Computed values

## La2Pt3AuAs4 (P-4m2)
r²SCAN results
reflectivity for light of wavelength 450 nm: 48 %
reflectivity for light of wavelength 550 nm: 47 %
reflectivity for light of wavelength 633 nm: 43 %
reflectivity for light of wavelength 650 nm: 43 %

## Ta2GaB (P63/mmc)
r²SCAN results
partial DOS of Ta 5d states at EF per eV and Ta atom: 0.34
partial DOS of Ga 4s states at EF per eV and Ga atom: 0.006
partial DOS of Ga 4p states at EF per eV and Ga atom: 0.11
partial DOS of B 2p states at EF per eV and B atom: 0.023

## CsCaPSe4 (P21/m)
r2SCAN+rVV10 results
energy offset between the first and second valence bands: 0.06 eV

## NaInCr4S8 (F-43m)
r²SCAN results
local magnetic moment on Cr: 2.79 μ_B

## Sc2Pt7Al12 (P-6)
r²SCAN results
abs. cross section per particle volume (small sphere in water, 400–700 nm): 19 μm²/μm³
abs. cross section per particle volume (small sphere in water, 700–1350 nm): 4.2 μm²/μm³

## LaPdAgAl2 (P4/nmm)
r²SCAN results
N(EF): 0.64 per eV per atom

## C12H7Br3O (P-1)
r2SCAN+rVV10 results
stiffness matrix element C24: 2.0 GPa
stiffness matrix element C25: -1.8 GPa
stiffness matrix element C26: 0.0 GPa
stiffness matrix element C34: -0.2 GPa
stiffness matrix element C35: 0.5 GPa
stiffness matrix element C36: -3.5 GPa

## Gd3MoO7 (Pnma)
r2SCAN+U results
effective mass of electrons: 2.90 m_e

## Rb2KTaSe4 (I-42m)
r2SCAN+rVV10 results
closest Ta–Se contact distance: 2.41 angstrom
closest K–Se contact distance: 3.23 angstrom
closest Rb–Se contact distance: 3.37 angstrom

## YGa2 (Imma)
r²SCAN results
ΔEf: -0.71 eV per atom
experimental value: YGa2 (P6/mmm): formation enthalpy -204 kJ/mol (give or take 0.024, by direct synthesis calorimetry)

## Ag3(PF6)Br2 (C2/m)
r2SCAN shifted to the HSE06 gap results
direct optical absorption onset E_onset at 1 μm⁻¹: 4.34 eV
calculated absorption onset relative to the band gap: 1.14 eV
direct optical absorption onset E_onset at 10 μm⁻¹: 5.12 eV
absorption coefficient at 589 nm from direct transitions: 0.00 per μm
ideal solar cell efficiency η (thickness L = 0.5 μm, direct absorption): 0.5 %

## Ag3InAl2Se6 (I-4)
r2SCAN+rVV10 results
B/G: 4.10
vl: 3.82 km s⁻¹
transverse sound velocity: 1.64 km s⁻¹
mean sound speed: 1.85 km s⁻¹
θ_Debye: 188 K
κL,min: 0.46 W m-1 K-1